* Fe1 H1 Ni1 (P4/mmm): DFT (r2SCAN) volume 8.2 Å³ per atom
* F2 In1 Tl1 (P2₁/m): r2SCAN+rVV10 volume 20.0 Å³ per atom
* Na6O(SO4)2 (Fm-3m), start: r²SCAN: GW (G₀W₀@r2SCAN) calculated band gap 6.37 eV
* Mn1 O6 Pb1 Tc2 (P4₂mc): r2SCAN+U calculated band gap 0.97 eV
* NaTi2N3 (Cmc21): DFT (r2SCAN) net moment 0.00 μB per atom
* Sb2 Se2 Sn5 Te6 (P3̄m1): r2SCAN+rVV10 volume 30.7 Å³ per atom
* Al1 La1 Pt2 (R3̄m): DFT (PBE) net moment 0.00 μB per atom
* full-Heusler Cu₂MnSn: r2SCAN+rVV10 largest atomic moment 3.96 μB, magnetisation 0.82 T, size of the spin polarisation at Fermi level 21 %, lead of parallel spins over the best other order 103 meV per magnetic atom [lab value: ordered moment = 4.1 μB (Heusler, for Mn), saturation moment per atom = 1.028 μB (saturation magnetisation)]
* Ba2 Br6 Ra1 (I4/mmm): r2SCAN+rVV10 net moment 0.00 μB per atom
* Ni4 Si1 Y1 (Cmmm): DFT (r2SCAN) shear modulus 79 GPa, Young's modulus 205 GPa
* Ba1 O8 V2 Zr1 (P3̄m1): hybrid DFT (HSE06) calculated band gap 4.55 eV
* Ba1 Tl2 (P6₃/mmc): DFT (r2SCAN) volume 34.6 Å³ per atom